r²SCAN run on hexagonal tungstic oxide (P6/mmm, No. 191) finished: computed minimum direct band gap with spin-orbit coupling = 1.72 eV; vs expt.: WO3 (P21/c): smallest direct gap = 3.5 eV (direct optical gap, photoelectrochemical)
r²SCAN run on bismuth(III) selenite (Bi2(SeO3)3) (P2_1/c, No. 14) finished: computed minimum direct band gap with spin-orbit coupling = 3.32 eV
r2SCAN+rVV10 run on monoclinic gallium(II) telluride (C2/m, No. 12) finished: computed minimum direct band gap with spin-orbit coupling = 1.28 eV; vs expt.: band gap = 1.69 eV
r2SCAN+rVV10 run on Pb4O2SBr2 (C2/m, No. 12) finished: computed minimum direct band gap with spin-orbit coupling = 1.83 eV
r2SCAN+rVV10 run on Tl4ScBr7 (C2/m) finished: computed minimum direct band gap with spin-orbit coupling = 2.55 eV
r²SCAN run on stannic oxide (SnO2) (Pbcn, No. 60) finished: computed minimum direct band gap with spin-orbit coupling = 1.95 eV; vs expt.: SnO2 (P42/mnm): band gap = 3.6 eV (300 K, optical)
r²SCAN run on Ta3N5 (Cmcm) finished: computed minimum direct band gap with spin-orbit coupling = 1.83 eV
r²SCAN run on GeTa2O6 (Cc, No. 9) finished: computed minimum direct band gap with spin-orbit coupling = 2.61 eV